First-principles data

Within r2SCANh, Cd4As2Br3 (Pa-3, No. 205) is found to have an a-axis lattice constant of 12.750 Å. When it is measured, a = 12.625 Å (150 K, diffraction).
nine-layer rhombohedral BaRuO3 was studied in HSEsol (remark: in its own antiferromagnetic order), where its total magnetic moment per atom equals 0.00 μB per atom. As measured, BaRuO3 (3C cubic perovskite, Pm-3m) has a saturation moment per atom of 0.16 μB.
tetragonal WSi2 (I4/mmm, No. 139) was studied in r2SCAN+rVV10, where its a-axis lattice constant equals 3.206 Å and its unit cell dimension c equals 7.795 Å. In experiments on it, a = 3.22, c = 7.87 Å (body-centered tetragonal, X-ray diffraction).
Within r2SCAN+rVV10, Pb3BiV3O12 (Cc, No. 9) is found to have a cohesive energy E_coh of 5.33 eV/atom.
rock-salt RbCl was studied in r2SCAN+D3 (remark: without LO-TO splitting), where its highest phonon wavenumber at q = 0 (without LO–TO splitting) equals 124 1/cm. Measurements on RbCl (Fm-3m) find a highest zone-centre phonon of 118 cm⁻¹ (film, far-infrared transmission).
Within r2SCANh, cotunnite-type SnCl2 is found to have a V/N of 28.1 Å³/atom. Measurements on SnCl2 (Pnma) find a volume of 26.49 Å³/atom (diffraction).
gamma-Ge3N4 (Fd-3m, No. 227) was studied in RPBE, where its incompressibility equals 200 GPa. As measured, it has a bulk modulus of 295 GPa (γ, spinel, equation of state).
Within vdW-DF2, C15 LaRu2 (Fd-3m, No. 227) is found to have a V/N of 20.9 Å³/atom. In experiments on it, the volume is 19.05 Å³/atom (diffraction).
defect chalcopyrite HgGa2Se4 was studied in r2SCANh, where its calculated Eg^dir equals 1.94 eV. As measured, it has a smallest direct gap of 1.95 eV (thiogallate, 300 K, optical).
Within rVV10, Ce7Ni3 (P63mc, No. 186) is found to have an a-axis lattice constant of 9.692 Å and a unit cell dimension c of 6.070 Å.
Within vdW-DF2, SmBiW2O9 (Pnma, No. 62) is found to have a V/N of 15.2 Å³/atom. Experiment gives it a volume of 14.09 Å³/atom (293 K, diffraction).
Re2P (Pnma, No. 62) was studied in DFT-HSE06, where its E_f equals -0.40 eV/atom.
tetragonal TiBe12 was studied in OFR2, where its a-axis lattice constant equals 7.322 Å and its unit cell dimension c equals 4.161 Å. Experiment gives it a = 7.35, c = 4.19 Å (powder diffraction).
Within r2SCAN+rVV10, CoPt3 (Pm-3m) is found to have an E_f of -0.13 eV/atom.
Within r2SCAN+D4, Fe2VSn (Fm-3m) is found to have an a-axis lattice constant of 6.019 Å. In experiments on it, a = 5.959 Å (diffraction).
Within PBE+U, BaNiF4 (Cmc21) is found to have an optical dielectric constant of 2.50.
Within HSE06+D3, M'-YTaO4 (P2/c, No. 13) is found to have an E_f of -3.44 eV/atom. When it is measured, the formation enthalpy is -2067 kJ/mol, or -3.571 eV/atom (M' monoclinic, powder, 298 K, oxide melt solution calorimetry with literature oxide enthalpies).
NaSc(SeO3)2 (Pnma, No. 62) (single point on the r2SCAN geometry) was studied in evGW0, where its calculated band gap equals 6.97 eV. Experiment gives it an optical gap of 5.5 eV (298 K, UV-vis diffuse reflectance).
NiTa2O6 (P42/mnm, No. 136) was studied in r2SCAN+U, where its E_f equals -2.79 eV/atom.
Within r2SCAN+D3, hexagonal FeGe (P6/mmm, No. 191) is found to have a spin moment of iron of 2.28 μ_B. As measured, it has an ordered moment of 1.67 μB (hexagonal, for Fe, 4.2 K).
Within vdW-DF2, L12 Zr3Al is found to have an E_f of -0.28 eV/atom.
WTe2 (Pmn21) was studied in vdW-DF3-opt2, where its E_f equals -0.08 eV/atom. Experiment gives WTe2 (Pmn21) a formation enthalpy of -38 kJ/mol, or -0.131 eV/atom (single crystal, 298.15 K, fluorine combustion calorimetry).
Within RPBE, rutile GeO2 (P42/mnm, No. 136) is found to have a V/N of 10.0 Å³/atom. In experiments on it, the volume is 9.20 Å³/atom (diffraction).
Within HSE06+D3, NaBO2 (R-3c, No. 167) is found to have a V/N of 10.5 Å³/atom. In the lab, NaBO2 (R-3c) shows a volume of 11.08 Å³/atom (diffraction).